C5H8N2O2 (Pnma): calculated and measured properties

### Volume
| source | value | notes |
|---|---|---|
| measured | 9.17 Å³/atom | 150 K, diffraction |
| r2SCAN+rVV10 | 8.59 Å³/atom | calculated |